Calculated properties

Mn5Al2SiB2 [P4/mbm, #127] | DFT-r2SCAN | volume per atom: 10.7 Å^3/atom
Ta2RhB2 [P4/mbm, #127] | DFT-r2SCAN | volume per atom: 11.8 Å^3/atom
CaYPd6 [P-6m2, #187] | DFT-r2SCAN | volume per atom: 17.3 Å^3/atom
Cs3Pm2ErTe6 [C2/m, #12] | r2SCAN+rVV10 | volume per atom: 39.7 Å^3/atom
Nb12PtAl3 [Pmmm, #47] | DFT-r2SCAN | volume per atom: 17.4 Å^3/atom
Ca3In2Ge3 [Cmcm] | DFT-r2SCAN | volume per atom: 24.8 Å^3/atom
BaVTe3 [Cmc21, #36] | r2SCAN+rVV10 | volume per atom: 30.9 Å^3/atom
CsHgAl2Cl8 [R-3, #148] | r2SCAN+rVV10 | volume per atom: 28.6 Å^3/atom
Th2Hg [I4/mcm, #140] | DFT-r2SCAN | volume per atom: 29.6 Å^3/atom [lab value: volume 29.13 Å³/atom (diffraction)]
Cr2Rh9Ir [P4/mmm] | DFT-r2SCAN | volume per atom: 13.7 Å^3/atom
Rb3FeCl5 [I422, #97] | r2SCAN+U+rVV10 | volume per atom: 29.6 Å^3/atom
Sc4Cr2Al3C3 [C2/c, #15] | DFT-r2SCAN | volume per atom: 14.8 Å^3/atom
SrNi2In [P63/mmc, #194] | DFT-r2SCAN | volume per atom: 21.8 Å^3/atom
MgAgZnAl2 [I4mm, #107] | DFT-r2SCAN | volume per atom: 18.1 Å^3/atom
NiPd6Pt2 [C2/m] | DFT-r2SCAN | volume per atom: 14.7 Å^3/atom
CsCeAgSe3 [P21/m, #11] | r2SCAN+rVV10 | volume per atom: 31.6 Å^3/atom
Pd2PtAu [R3m] | DFT-r2SCAN | volume per atom: 15.7 Å^3/atom
Hf4Ga3 [P6/mmm, #191] | DFT-r2SCAN | volume per atom: 18.4 Å^3/atom
Ba5Si [C2/m, #12] | DFT-r2SCAN | volume per atom: 54.9 Å^3/atom
Co5Si2B [I4/mcm, #140] | DFT-r2SCAN | volume per atom: 9.9 Å^3/atom
C22H27Cl2NSn [C2, #5] | r2SCAN+rVV10 | volume per atom: 9.9 Å^3/atom
Rh8Pt2Sn [C2/m, #12] | DFT-r2SCAN | volume per atom: 14.5 Å^3/atom
La8Co2C [C2/m] | DFT-r2SCAN | volume per atom: 30.1 Å^3/atom
MnPt6Al5 [C2/m, #12] | DFT-r2SCAN | volume per atom: 14.5 Å^3/atom